Al$_3$InSc$_2$N$_6$ [Amm2, #38] / PW91 / computed energy gap 0.64 eV
rock-salt magnesium telluride, +0.5% biaxial strain in the (001) plane / r2SCAN / volume per atom 26.5 Å3/atom [observed: unstrained MgTe (P63mc): volume = 33.00 Å³/atom (diffraction)]
cassiterite (tin dioxide) / RPBE+D3 / relative total energy (C2221 phase taken as zero) -377.4 meV/atom
NbTa$_3$ [Fm$\bar{3}$m, #225] / SevenNet-l3i5 (machine-learned potential) / B$_0$ 191 GPa
211 MAX phase AlNb$_2$C / r2SCAN / density ρ 6.427 g/cm³ / mean nearest-neighbor separation 2.354 Å / lattice parameter a 3.102 Å / c 13.94 Å / ⟨d⟩ from the Nb site to its 3 NNs 2.184 Å [observed: density = 6.34 g/cm³ (polycrystal), a = 3.1, c = 13.8 Å (MAX phase)]
Nb$_4$Ta$_2$AsP$_5$ [Cm, #8], -0.5% uniaxial strain along [001] / PET-MAD-S 1.6 (machine-learned potential) / volume per atom 16.1 Å3/atom
rock-salt LaAs [Fm-3m], -2% biaxial strain in the (001) plane / PBEsol (remark: without LO-TO splitting) / ω$_{max}$(Γ) 152 cm^-1
Na5InSe2S2 [P21] / HSE06@PBE / computed energy gap 2.65 eV
CaPb2Sb2 [P-3m1] / PET-MAD-S 1.6 (machine-learned potential) / volume per atom 34.0 Å3/atom
VInO$_3$ [R32, #155] / r2SCAN / DOS within ~0.2 eV of E$_F$ 0.136 states/eV per atom / DOS spin polarization near E$_F$ 99.99 % / maximum local spin moment 1.557 μB
thallium bismuth sulfide [R$\bar{3}$m, #166] / GW (G₀W₀@PBEsol) / computed min. direct gap 0.847 eV [observed: band gap = 0.4 eV]
InSc$_2$N$_3$ [Immm, #71] / PBE / B$_0$ 179 GPa